Simulation summary

HSE06 hybrid DFT gives magnesium molybdate (MgMoO$_{4}$) in P$\bar{1}$ a mean atomic volume of 10.9 A^3/atom. In the lab, MgMoO4 (C2/m) shows a volume of 13.23 Å³/atom (293 K, diffraction).
r²SCAN+U ΔSCF, scaled to measurement predicts that Ba3Sc2F12 in P4/mbm has a predicted lowest Ce³⁺ 4f → 5d excitation energy of 4.21 eV.
r2SCAN meta-GGA gives the (01$\bar{1}$8) surface of Dy$_{2}$SeS in R3m a surface energy γ of 1.01 J/m².
r²SCAN+rVV10 gives the (010) surface of wurtz-stannite Li$_{2}$CdSnS$_{4}$ a CBM depth below vacuum (semi-local functional) of 3.87 eV and a semilocal ionization energy of 6.33 eV.
r2SCAN meta-GGA predicts that the (10-1) surface of Mg7CdZn16S24 in Pm has a surface energy γ of 0.53 J/m².
an estimate of Ce³⁺'s light (PBEsol ΔSCF and a learned potential's force constants) gives γ-YDS in P2$_{1}$/c a predicted Stokes shift ΔS of the Ce³⁺ activator of 0.24 eV and an estimated spectral width of each of the two luminescence bands of trivalent cerium at 300 K of 202 meV.
r2SCAN meta-GGA gives the (110) surface of Heusler Ni$_{2}$MnSn in Fm$\bar{3}$m a r²SCAN ΔE$_{ads}$(H) of -0.67 eV, a r²SCAN ΔE$_{ads}$(O) of -0.38 eV and a r²SCAN adsorption energy difference ΔE_H* − ΔE_O* of -0.29 eV.
RPBE gives the (0001) surface of Hf$_{2}$ZnN in P6$_{3}$/mmc (remark: on the Hf side of (0001), with the saddle 1.33 eV below the gas) a dissociative adsorption barrier of gas-phase CO (RPBE) of 0.00 eV.
r²SCANh predicts that Zn$_{8}$(TeO)(O$_{2}$)$_{7}$ in R3 has a mean atomic volume of 10.8 A^3/atom.
r2SCAN meta-GGA predicts that TcAl in Cmmm (non-spin-polarized) has a ΔE$_{f}$ of -0.33 eV per atom.
HSE06 hybrid DFT gives SnTe in Cmcm a theoretical bandgap energy of 0.17 eV. Experimentally, SnTe (Fm-3m) has a band gap of 0.3 eV (0 K).
HSE06 hybrid DFT predicts that AcSb in Fm-3m (remark: without spin-orbit coupling) has a theoretical bandgap energy of 0.10 eV.
r2SCAN meta-GGA predicts that the neutral W vacancy (V$_{W}$) in zinc tungsten oxide (ZnWO$_{4}$) in P2/c has a total magnetic moment change ΔM upon vacancy formation of 0.00 μ_B.
r2SCAN meta-GGA gives HfNb$_{5}$C$_{6}$ in C2/m a ΔE$_{f}$ of -0.72 eV per atom.
r2SCAN meta-GGA gives molybdenum hemicarbide (Mo$_{2}$C) in P$\bar{3}$1m a density of 9.07 g/cm3, a decomposition energy (negative if stable) of 19 meV/atom, a cohesive energy of 6.41 eV per atom and a density of states at the Fermi level of 0.64 per eV per atom. When Mo2C (hexagonal close-packed, P63/mmc) is measured, the density is 9.18 g/cm³. When Mo2C (β, hexagonal, P63/mmc) is measured, the cohesive energy is 7.18 eV per atom (atomization energy from thermochemical data at 298 K).
r2SCAN meta-GGA predicts that ErPd2Ge in Pnma has a ΔE$_{f}$ of -0.95 eV per atom.
r²SCAN+rVV10 gives the (203) surface of CaSbS$_{2}$Br in Pnma (remark: perhaps lowered by a distortion) a surface energy γ of 0.36 J/m².
HSE06 hybrid DFT gives Ba$_{5}$In$_{4}$Te$_{4}$S$_{7}$ in Imm2 a theoretical bandgap energy of 2.05 eV. In experiments on Ba5In4Te4S7 (Imm2), the band gap is 2.13 eV (optical absorption edge).
r2SCAN meta-GGA gives UPd2Ge2 in #139 a density of 10.69 g/cm3, a decomposition energy (negative if stable) of -36 meV/atom, a cohesive energy of 4.88 eV per atom and a density of states at the Fermi level of 0.66 per eV per atom.
DFT (PBEsol) predicts that the (01$\bar{1}$8) surface of Zr$_{4}$CN$_{3}$ in R$\bar{3}$m has a surface energy γ of 1.67 J/m².
r²SCAN+rVV10 predicts that SrBi$_{2}$Te$_{4}$ in R$\bar{3}$m has a ΔE$_{f}$ of -0.73 eV per atom.
r²SCANh gives Ca$_{16}$Sn$_{15}$SiO$_{48}$ in P$\bar{1}$ a mean atomic volume of 12.1 A^3/atom.
r2SCAN meta-GGA predicts that La$_{5}$Os$_{2}$O$_{12}$ in C2/m has a net spin moment of 0.00 μ_B/atom.
r2SCAN meta-GGA gives thallium arsenic selenide (Tl$_{3}$AsSe$_{3}$) in R3m a mean atomic volume of 30.1 A^3/atom. In experiments on it, the volume is 28.50 Å³/atom (diffraction).